Computed values

Fddd TiSi2(001) on P63mc CdS(0001)A / r2SCAN+rVV10 / shortest interatomic distance across the interface 2.20 Å / interface dipole (ID) -1.13 eV
film of hexagonal TaSi2(10-10) on cubic Ca3SnO(110) / r2SCAN+rVV10 / shortest interatomic distance across the interface 2.79 Å / interface dipole (ID) 1.58 eV
Ge/SiGe (28.125% Ge) heterostructure, pseudomorphic on Si0.375Ge0.625(001) / HSE06 with spin–orbit coupling / CBM of the second layer relative to the first layer -0.479 eV / VBM of the first layer relative to the second layer 0.588 eV / calculated E_g(first layer) 0.695 eV / calculated E_g(second layer) 0.804 eV
film of hexagonal Ho(10-11) on cubic MgCu2(110), lattice match 4 / r2SCAN+rVV10 / ideal work of separation (W_sep) 3.01 J/m2 / shortest interatomic distance across the interface 2.56 Å / ΔΦ (film relative to the substrate) -0.803 eV
quaternary Heusler MnCoNiSn (F-43m) / DFT (r2SCAN) / net spin moment 1.50 μ_B/atom [measured: saturation moment per atom 1.2 μB (5 K, magnetisation isotherm to 50 kOe)]
Pnma YCuS2(100) on C2/c GdNbO4(110) / r2SCAN+rVV10 with HSE06 band edges (remark: 4f levels left out) / VBM of the film relative to the substrate 2.79 eV / CBM of the film relative to the substrate 0.254 eV
Pm-3m CuAu3(110) on Pmc21 AlInN2(100) [wurtzite (11-20)] / r2SCAN+rVV10 / shortest interatomic distance across the interface 1.91 Å / interface dipole (ID) 0.428 eV
interface between Cr and Si(110) / r2SCAN with HSE06 band edges / electron Schottky barrier 0.376 eV / hole Schottky barrier 0.743 eV [measured: Cr on Si: Schottky barrier for electrons 0.61 eV (n-type Si), Schottky barrier for holes 0.5 eV (300 K, p-type, approximate)]
tetragonal HfH2(101) deposited on monoclinic AlGa3N4(010) [wurtzite (11-20)] / r2SCAN+rVV10 with HSE06 band edges (remark: this method failed a lab check: a barrier's change between two metals on one substrate) / electron Schottky barrier 1.32 eV / hole Schottky barrier 2.41 eV
Fm-3m Pb(100) on Pnma SrCO3(101) / r2SCAN+rVV10 with HSE06 band edges (remark: this method failed a lab check: a barrier's change between two metals on one substrate) / electron Schottky barrier 2.73 eV / hole Schottky barrier 3.67 eV
film of cubic ErMg(100) on orthorhombic HfTe5(010) / r2SCAN+rVV10 / ideal work of separation (W_sep) 2.60 J/m2 / shortest interatomic distance across the interface 2.84 Å / ΔΦ (film relative to the substrate) -1.41 eV
La2SnSe (#166) / r2SCAN+rVV10 / net spin moment 0.00 μ_B/atom
Ir(111)–SnO2(110) (rutile structure) interface / r2SCAN+rVV10 (remark: this method failed a lab check: a work of adhesion's change between two substrates) / separation work 1.77 J/m2 / W_ad (capped at 2γ_metal) 1.77 J/m2 / contact angle 113 degrees
film of hexagonal CaIn2P2(0001) on orthorhombic RuAl2(001) / r2SCAN+rVV10 with HSE06 band edges / VBM of the film relative to the substrate -0.0428 eV / CBM of the film relative to the substrate 0.505 eV
film of rhombohedral InSe(0001) on cubic BeS(110), lattice match 2 / r2SCAN+rVV10 / ideal work of separation (W_sep) 0.230 J/m2 / shortest interatomic distance across the interface 3.58 Å / interface dipole (ID) -0.0603 eV
Pd(001)–CaMoO4(001) (scheelite structure) interface / r2SCAN+rVV10 (remark: this method failed a lab check: a work of adhesion's change between two substrates) / separation work 0.850 J/m2 / W_ad (capped at 2γ_metal) 0.848 J/m2 / contact angle 127 degrees
Ba3Mo2O9 (R-3m) / DFT (r2SCAN) / in-plane strain for the best match to a 4H-SiC(0001) substrate without symmetry breaking 7.2 % / smallest commensurate supercell area on 4H-SiC(0001) with strain ≤ 2% 164 Å² / misfit strain for the best simple symmetry-preserving match to 4H-SiC(0001) 7.2 % / in-plane strain for the closest simple match to a 4H-SiC(0001) substrate 7.2 %
Cmc21 MoP2(010) on P2/c ScTaO4(010) / r2SCAN+rVV10 (remark: this method failed a lab check: work of separation) / ideal work of separation (W_sep) 0.503 J/m2
K0.5Ag0.5NbO3/KNbO3 on SrTiO3(001) / a dielectric-dependent hybrid with spin–orbit coupling / VBM of the first layer relative to the second layer 0.515 eV / calculated E_g(first layer) 2.59 eV / calculated E_g(second layer) 2.98 eV
film of cubic Au(100) on hexagonal NbAu2(11-20) / r2SCAN+rVV10 / ideal work of separation (W_sep) 3.05 J/m2 / shortest interatomic distance across the interface 2.64 Å / ΔΦ (film relative to the substrate) 0.0214 eV
PbO/MgAl2Se4 bilayer / r2SCAN+rVV10 with HSE06 band edges (remark: this method failed a lab check: barrier for holes) / VBM of the bottom layer relative to the top layer -0.0342 eV
film of rhombohedral MnTiO3(10-14) on cubic InP(110) / r2SCAN+rVV10 with HSE06 band edges / VBM of the film relative to the substrate -1.11 eV / CBM of the film relative to the substrate 0.860 eV
beta-Gd2Mo3O12 (#113) / DFT (r2SCAN) / formation energy -2.69 eV per atom
Fd-3m Lu2Ti2O7(110) on Fd-3m Y2Ti2O7(110) / r2SCAN+rVV10 with HSE06 band edges / VBM of the film relative to the substrate 0.166 eV / CBM of the film relative to the substrate -0.0635 eV
P6/mmm CoSn(0001) on R-3m Ba3V2O8(0001) / r2SCAN+rVV10 / shortest interatomic distance across the interface 2.42 Å / interface dipole (ID) 2.49 eV
La2O (#123) / DFT (r2SCAN) / incompressibility 74 GPa
R3m KBrO3(11-20) on P42/mnm SnO2(101) / r2SCAN+rVV10 / ideal work of separation (W_sep) 0.999 J/m2 / shortest interatomic distance across the interface 2.13 Å / interface dipole (ID) -1.82 eV
film of tetragonal WB(001) on trigonal Ti3O(10-10) / r2SCAN+rVV10 / ideal work of separation (W_sep) 4.15 J/m2 / shortest interatomic distance across the interface 2.22 Å / ΔΦ (film relative to the substrate) 1.49 eV
film of hexagonal Ti2InN(0001) on monoclinic LaTaO4(100), lattice match 2 / r2SCAN+rVV10 (remark: this method failed a lab check: work of separation) / ideal work of separation (W_sep) 1.95 J/m2
PtSe2 on ZrNBr / r2SCAN+rVV10 / E_b 13.4 meV Å⁻² / interface spacing 3.51 Å / interfacial dipole shift 0.105 eV
film of tetragonal MgAs4(103) on cubic ZnS(110) / r2SCAN+rVV10 with HSE06 band edges / VBM of the film relative to the substrate 1.58 eV / CBM of the film relative to the substrate -0.424 eV
film of hexagonal TlInS2(10-14) on cubic Si(111), lattice match 3 / r2SCAN+rVV10 / shortest interatomic distance across the interface 2.15 Å